W₂S₃Se (P3m1) by GLLB-SC → harmonic mean of the directional hole effective masses 0.695 m0
MgZn2S3 (P3m1) by DFT-PBE → cell volume per atom 21.1 Å³ per atom
LiRhIn₂ (Fm-3m) by DFT-PBEsol → minimum optical phonon frequency ω_min at the Γ point (imaginary modes negative) 141.5 cm^-1
Cd₃MgSe₃Te (P3m1), +1.5% uniaxial strain along [11-20] by DFT-PBEsol → average Poisson strain -0.548 %
Al4As3Sb (Pmm2) by DFT (r2SCAN) → minimum optical phonon frequency ω_min at the Γ point (imaginary modes negative) 72.58 cm^-1
IrPt₃GeSi₃ (Pm) by SevenNet-0 (machine-learned potential) → minimum optical phonon frequency ω_min at the Γ point (imaginary modes negative) 14.72 cm^-1
Sn₃SiO₈ (Cmmm), +3% uniaxial strain along [001] by AM05 → theoretical min. direct gap 0.659 eV
orthorhombic zinc germanium nitride (Pna2₁), +3% uniaxial strain along [010] by DFT-PBE → cell volume per atom 11.9 Å³ per atom; vs measured: unstrained ZnGeN2 (Pna21): volume 11.40 Å³/atom (diffraction)
Fe3GaO6 (R3), +1% biaxial strain in the (0001) plane by MACE-MPA-0 (machine-learned potential) → cell volume per atom 10.7 Å³ per atom
SiGe (Pm), +1.6% uniaxial strain along [010], other dimensions held by Tersoff (force field) → E_strain 2.830 meV atom⁻¹, stress along the uniaxial loading direction (positive for tension) 2.623 GPa
InGaP₂ (Pmn2₁), +2% uniaxial strain along [100] by HSE06@PBE → theoretical min. direct gap 1.785 eV; vs measured: unstrained InGaP2 (alloy, F-43m): band gap 1.9 eV (295 K)
lead sulfide, isolated sheet by PW91 → electron affinity 2.78 eV
HfNbAl₆ (C2/m) by DFT (LDA) → density of states N(E) averaged over approximately E_F ± 0.2 eV 0.273 states/eV per atom
SnPbCd₂Zn₄Te₈ (Pm), +2.4% biaxial strain in the (010) plane, other dimensions held by HSE06@PBE → theoretical bandgap 1.41 eV
NbW2Si6 (Fmmm) by DFT-PBEsol → longest center-to-vertex distance in the W coordination polyhedron 2.647 Å
CrSO₄F (C2/c) by DFT (r2SCAN) → maximum local spin moment 2.850 μB